cubic antiperovskite Ca₃SiO | HSE12s | theoretical bandgap energy 0.46 eV [lab value: Ca3SiO (Pnma): band gap 0.87 eV (powder, diffuse reflectance)]